{"compound": "SbTe", "space_group": "Fm3̄m, no. 225", "method": "LDA", "remark": "doubtful", "mean density of states in a window of roughly ±0.2 eV centred on E_F [states/eV per atom]": 0.659, "average Fermi velocity [10⁵ m/s]": 13.31}
{"compound": "MgSiAs2", "space_group": "Pna21", "method": "vdW-DF-cx", "conduction-band effective mass [m_0]": 0.40}
{"compound": "fcc nickel", "experimental value": "ordered moment 0.62 μB (for Ni, neutron scattering)", "method": "PW91", "mean density of states in a window of roughly ±0.2 eV centred on E_F [states/eV per atom]": 1.686, "average Fermi velocity [10⁵ m/s]": 2.801, "near-E_F spin polarization [%]": -79.35, "largest atomic spin magnetic moment [μB]": 0.659}
{"compound": "Bi2CoNiO6", "space_group": "C2/c", "method": "r2SCAN", "magnetic moment per atom [Bohr magnetons per atom]": 0.30}
{"compound": "Mn₂PBr", "space_group": "R3m, no. 160", "method": "rev-vdW-DF2", "remark": "doubtful", "mean density of states in a window of roughly ±0.2 eV centred on E_F [states/eV per atom]": 0.543, "near-E_F spin polarization [%]": -23.77}
{"compound": "W₂Si₃C₅", "space_group": "I4̄m2, no. 119", "method": "PET-MAD-S 1.6 (machine-learned potential)", "volume [Å3/atom]": 11.3}
{"compound": "Ag₃Cu₃Sn₂", "space_group": "P6̄m2, no. 187", "method": "r2SCAN", "lattice constant a [Å]": 5.843, "cell length c [Å]": 4.490, "density [g/cm³]": 9.404, "mean NN distance [Å]": 2.791}
{"compound": "PbHF", "space_group": "F4̄3m, no. 216", "method": "LAK", "theoretical min. direct gap [eV]": 3.599}
{"compound": "GaAl₃Sb₂As₂", "space_group": "Amm2, no. 38", "method": "r2SCAN+D3(BJ)", "modulus of rigidity (Hill average) [GPa]": 38.56, "isotropic Young's modulus in the Voigt–Reuss–Hill (VRH) scheme [GPa]": 96.80, "Poisson's ratio ν_H in the Hill approximation": 0.255, "Vickers hardness (empirical model) [GPa]": 5.822, "speed of sound (longitudinal, polycrystalline) [km s⁻¹]": 5.162}
{"compound": "GeSi3O8", "space_group": "C2", "method": "PBE+D3(BJ)", "conduction-band effective mass [m_0]": 0.58}
{"compound": "GaSbAs2", "space_group": "P-4m2", "system": "on the lattice of GaAlAs2", "method": "PBEsol", "mean NN distance [Å]": 2.395, "average of the 4 shortest interatomic distances from the Sb site [Å]": 2.601}
{"compound": "fluorite-type nickel disilicide", "system": "-3% [110] uniaxial strain, lateral dimensions fixed", "method": "GFN1-xTB (tight binding)", "softest optical mode frequency at q = 0 (negative if unstable) [cm⁻¹]": 187.0}
{"compound": "InB₃P₄", "space_group": "P4̄3m, no. 215", "method": "revTPSS", "volume [Å3/atom]": 14.8}
{"compound": "Hg₃AsSe₄I", "system": "ultrathin sheet, in-plane ε_xx = ε_yy = +2%", "method": "PBEsol", "mean NN distance [Å]": 2.562, "thickness excluding van der Waals radii [Å]": 3.426, "shortest I–neighbor distance in the first coordination shell [Å]": 3.055, "maximum first-shell bond length around iodine [Å]": 3.055}
{"compound": "Ba2SrNi6P6", "space_group": "Immm", "method": "PBE", "lattice constant a [Å]": 3.919, "cell length b [Å]": 11.67, "cell length c [Å]": 11.77}
{"compound": "Pb₂HfZrO₆", "space_group": "I4mm, no. 107", "system": "+1% biaxial strain parallel to (110)", "method": "PET-OMat-S (machine-learned potential)", "energy relative to the unstrained structure [meV per atom]": 2.036, "average in-plane stress (σ_xx + σ_yy)/2 (tensile > 0) [GPa]": 2.147}